Computed values

Experimentally, HgTe (zincblende, F-43m) has a density of 8.21 g/cm³. At the GGA-PBEsol level, rock-salt HgTe (space group Fm-3m) shows a calculated density of 10.05 g/cm3, a nearest-neighbor distance averaged over all atoms of 3.004 Å, a cell parameter a of 6.008 Å and a mean distance d$_{avg}$ of the 6 nearest atoms from the Hg site of 3.004 Å. According to CHGNet 0.3.0+D3(BJ) (machine-learned potential), AlInN$_2$ (space group R$\bar{3}$m) has a V/N of 11 Å³ per atom. At the PET-OMat-S (machine-learned potential) level, Cd$_5$MgSe$_3$Te$_3$ (space group P3m1) shows an isotropic shear modulus μ (Hill approximation) of 13.60 GPa, an E$_{Hill}$ of 36.52 GPa, an elastic stiffness coefficient c$_{11}$ of 58.80 GPa, an elastic stiffness coefficient c$_{12}$ of 31.90 GPa, an elastic stiffness coefficient c$_{13}$ of 26.05 GPa and an elastic stiffness coefficient c$_{33}$ of 63.01 GPa. At the DFT-LDA level, Si$_5$C$_4$Ge (space group R3m) shows a V/N of 12 Å³ per atom. As measured, unstrained VTaO5 (Pnma) has a volume of 16.19 Å³/atom (diffraction). According to r2SCAN+D3(BJ), VTaO$_5$ (space group Pmn2$_1$) (under biaxial strain of +0.8% in the (010) plane) has a V/N of 13 Å³ per atom. At the r2SCAN+rVV10 level, GeGa$_2$Te$_4$ (space group R$\bar{3}$m) shows a mean density of states in a window of roughly ±0.2 eV centred on E$_F$ of 0.298 states/eV per atom. According to GGA-PBE, NbTaO$_5$ (space group Pm) (under biaxial strain of +1.2% in the (010) plane) has a distance from Ta to its farthest first-shell neighbor of 2.195 Å and an ε$_{zz}$ (z normal to the (010) plane) of -0.356 %. At the GGA-PBE level, a sheet of Pt$_3$SnS$_8$ shows an E$_{vac}$ − E$_{VBM}$ of 6.2 eV. According to PBE0@PBE, a sheet of ZrHfS$_2$Se$_2$ (strained +0.75% along both in-plane axes) has an E$_{vac}$ − E$_{VBM}$ of 6.8 eV. At the r²SCAN level, HgPbSTe (space group R3m) (at 2 GPa) shows a V/N of 33 Å³ per atom. At the PBEsol+D3(BJ) level, AlBPSb (space group R3m) (with the lattice vectors of GaBPSb) shows a lowest zone-center optical phonon frequency (negative if imaginary) of 89.29 cm⁻¹. At the r²SCAN level, Mo$_2$NbTaC$_2$ (space group P3m1) shows a V/N of 13 Å³ per atom. According to MACE-MPA-0 (machine-learned potential), a sheet of NbCoTe2 (-1% biaxial strain in its plane) has a lowest zone-center optical phonon frequency (negative if imaginary) of 18.82 cm⁻¹. According to PBE+SOC, a sheet of AsSbSTe2 (-2% biaxial strain in its plane) has an E$_{vac}$ − E$_{VBM}$ of 4.7 eV. According to PBE+D3(BJ), 2H-SnS$_2$ (+2% axial strain in the [1$\bar{1}$00] direction) has a mean transverse normal strain of -0.575 %. According to r²SCAN, H$_2$TiTeO$_6$ (space group R$\bar{3}$) has an E$_{form}$ of -1.5 eV/atom. According to GGA-PBE, Al4NiTb (space group Cmcm, orthorhombic) has an E$_{form}$ of -0.6 eV/atom. According to GGA-PBE, Sn$_3$Mn$_5$ (space group P6$_3$/mcm) has a mean density of states in a window of roughly ±0.4 eV centred on E$_F$ of 0.668 states/eV per atom, a spin polarization near the Fermi level of -38.19 % and a maximum local spin moment of 3.287 Bohr magnetons. According to GGA-PBEsol, MgZnO2 (space group P3m1) (at 4 GPa) has a cell parameter a of 3.242 Å, a c-axis lattice parameter of 5.064 Å, a calculated density of 4.384 g/cm3, a nearest-neighbor distance averaged over all atoms of 1.955 Å, a shortest Zn–neighbor distance in the first coordination shell of 1.964 Å and a distance from Zn to its farthest first-shell neighbor of 1.966 Å. When unstrained SiC (3C, F-43m) is measured, the electronic permittivity is 6.52 (index squared extrapolated to zero photon energy, refractive index extrapolation). When unstrained SiC (6-layer polytype, P63mc) is measured, the size of the birefringence is 0.043 (at 589 nm, Thibault's sodium-light value). When unstrained SiC (β (zincblende), F-43m) is measured, the refractive index is 2.64. According to GGA-PBEsol, zincblende SiC ((001) biaxial strain, ε$_∥$ = +2%, ε$_⊥$ = 0) has a lowest zone-center optical phonon frequency (negative if imaginary) of 750.2 cm⁻¹, a ⟨ε$_∞$⟩ of 7.191, a zero-frequency electronic refractive index (directional average) of 2.682 and a linear birefringence (e-ray index minus o-ray index) of -0.017. According to HSE, LiKSe$_2$ (space group P6$_3$/mmc) (with the lattice vectors of KLiS$_2$) has a calculated bandgap of 1.0 eV. According to MACE-MPA-0 (machine-learned potential), WNbO$_5$ (space group I4mm) has a V/N of 19 Å³ per atom. According to r²SCAN, MoWN (space group P2/m) has a cell parameter a of 4.991 Å, a cell length b of 2.872 Å, a c-axis lattice parameter of 5.296 Å, a calculated density of 13.55 g/cm3, a nearest-neighbor distance averaged over all atoms of 2.148 Å and a β (conventional cell) of 108.4 degrees. According to GGA-PBE, PbGeO$_3$ (space group R32) has an E$_{form}$ of -1.1 eV/atom.